Computed values

Compound, Symmetry, System, Theory, Computed E_gap [eV], measured
RbSc(SeO3)2, "P63mc, hexagonal", r2SCAN-optimized structure, G0W0 from r2SCAN, 7.30, "optical gap = 4.9 eV (298 K, UV-vis diffuse reflectance)"